When NbTaLi2O6 in R-3, rhombohedral is calculated with PET-OMat-S (machine-learned potential), the bulk modulus is 139 GPa.
When an atomically thin sheet of CuAuO4F2 is calculated with SevenNet-0 (machine-learned potential) (remark: doubtful: it relaxed to a cell whose proportions differ from the given one's by over 8%), the formation energy is -0.44 eV per atom.
When ScLaO3 in C2/m, monoclinic is calculated with PW91, the calculated smallest direct gap is 3.172 eV. When ScLaO3 (Pnma) is measured, the band gap is 6.0 eV (onset of optical conductivity).
We ran GFN1-xTB (tight binding) on GeSi2 in Cm, monoclinic (uniaxially strained by -1% along [010]) and found that its energy relative to the unstrained cell is 0.830 meV/atom and its uniaxial stress, positive in tension is -1.172 GPa.
We ran PBEsol on SrCaRu2O6 in I-42m (at 12 GPa) and found that its magnetic moment is 0.26 μB per atom.
When ZrS2 in P-3m1, trigonal is calculated with PBE+D3(BJ), the lowest optical phonon at the zone centre (negative if imaginary) is 158.9 cm⁻¹.
When Zn2SSe in P4/nmm is calculated with r2SCAN, the density is 5.710 g/cm³, the mean distance to the nearest neighbour is 2.511 Å, the lattice constant a is 3.678 Å, the lattice constant c is 10.39 Å and the mean distance from the Zn site to its 6 nearest neighbours is 2.601 Å.
When ordered In0.5Al0.5Sb in P3m1, trigonal (-0.5% (0001) biaxial strain) is calculated with PBEsol, the strain normal to the (0001) plane is 0.259 %.
We ran LDA on NbYO4 in P2_1/c, monoclinic (ε_biax = -1.5% in the (100) plane, all other strains zero) and found that its calculated smallest direct gap is 2.225 eV. In experiments on unstrained NbYO4 (C2/c), the band gap is 4.4 eV (transmittance).
We ran PBEsol on ThCr2Si2-type Fe2BaAs2 (uniaxially strained by +0.8% along [001]) and found that its volume is 18.9 Å³ per atom. Measurements on unstrained Fe2BaAs2 (I4/mmm) find a volume of 20.43 Å³/atom (293 K, diffraction).
We ran LDA on cubic ZrBaO3 in Pm-3m, cubic and found that its calculated band gap is 3.03 eV. In experiments on it, the band gap is 5.02 eV (powder, diffuse reflectance).
We ran PBEsol on CrLuO3 in Pnma, orthorhombic (remark: not the ground state) and found that its lattice constant a is 5.494 Å, its lattice constant b is 7.426 Å, its lattice constant c is 5.123 Å, its density is 8.738 g/cm³, its mean distance to the nearest neighbour is 2.010 Å and its shortest distance from Lu to its first shell of neighbours is 2.167 Å. When it is measured, a = 5.502, b = 7.481, c = 5.179 Å (orthorhombic perovskite (GdFeO3 type), 295 K, Pnma setting, neutron powder diffraction, on the paper's own axes).
When theta-TaN in P-6m2 (+3.6% uniaxial strain along [0001]) is calculated with PBEsol, the volume is 10.9 Å³ per atom. Experimentally, unstrained TaN (P-6m2) has a volume of 10.78 Å³/atom (diffraction).
We ran LDA on LaPd2In in P63/mmc (remark: doubtful: the average over energy may be far from the value at the Fermi level itself, and can even change the other way) and found that its density of states within about 0.2 eV of the Fermi level is 0.536 states/eV per atom.
When MoZrN2 in P-3m1, trigonal is calculated with PET-OMAD-S (machine-learned potential), the lowest optical phonon at the zone centre (negative if imaginary) is 146.0 cm⁻¹.
When Zr2HfSiO8 in Cm, monoclinic is calculated with WC, the electron effective mass is 0.94 electron masses.
We ran PBEsol on Sn2CdSe2Te in C2/c, monoclinic (ordered, space group C2, 56% unlike pairs) and found that its density is 6.590 g/cm³, its mean distance to the nearest neighbour is 2.888 Å, its lattice constant a is 7.390 Å, its lattice constant b is 12.49 Å, its lattice constant c is 7.386 Å and its β of the conventional cell is 110.1 °.
When InBNP in P3m1, trigonal is calculated with MACE-MPA-0 (machine-learned potential), the volume is 14.2 Å³ per atom.
When O3-NaRhO2 in R-3m (-1.5% biaxial strain in the (0001) plane) is calculated with HSE06@PBE, the calculated smallest direct gap is 3.161 eV. Measurements on unstrained NaRhO2 (R-3m) find a band gap of 1.8 eV (298 K, UV-vis diffuse reflectance).
We ran LDA on NaCl-type RbBr and found that its hole mass (harmonic mean over directions) is 1.305 m_e.
When In2CTe in R-3m (at 1.5 GPa) is calculated with PBE, the lattice constant a is 3.669 Å, the lattice constant c is 21.12 Å, the density is 7.471 g/cm³, the mean distance to the nearest neighbour is 2.612 Å, the shortest distance from In to its first shell of neighbours is 2.436 Å and the longest distance from In to its first shell of neighbours is 2.436 Å.
We ran PET-OMAD-S (machine-learned potential) on SnZr2WS8 in C2/m, monoclinic and found that its formation energy is -0.98 eV per atom.
When Ca2GeO4 in P21/c is calculated with PBEsol, the calculated smallest direct gap is 3.994 eV.
We ran HSE06@PBE on Mo2W2SSe7 in Pm, monoclinic and found that its calculated smallest direct gap is 1.696 eV.
We ran r2SCAN on NiAl2 in P-3m1 and found that its volume is 13.5 Å³ per atom.
We ran HSE06@PBE on ordered Ta1.5Nb0.5O5 in Amm2, orthorhombic (ε_biax = -3.6% in the (001) plane, all other strains zero) and found that its calculated band gap is 4.99 eV.
When GeSi3O8 in C2 is calculated with mBJ, the calculated smallest direct gap is 7.247 eV.
When TaBiSr2O6 in Amm2, orthorhombic (ε_biax = +2% in the (010) plane, all other strains zero) is calculated with SevenNet-0 (machine-learned potential), the energy relative to the unstrained cell is 3.845 meV/atom and the mean in-plane stress, positive in tension is 1.645 GPa.
When 4H-ZnS is calculated with SevenNet-0+D3(BJ) (machine-learned potential), the volume is 19.5 Å³ per atom. Measurements on it find a volume of 19.81 Å³/atom (4-layer polytype, diffraction).
We ran PBE on AgSbSeTe in P3m1, trigonal (-2% (0001) biaxial strain) and found that its strain normal to the (0001) plane is 2.070 %.
We ran PBE on Cd3SeTe2 in P3m1, trigonal (uniaxially strained by +0.5% along [1-100]) and found that its mean transverse strain is -0.165 %.
When Zn4SSeTe2 in Amm2 is calculated with PBEsol, the electron effective mass is 0.10 electron masses.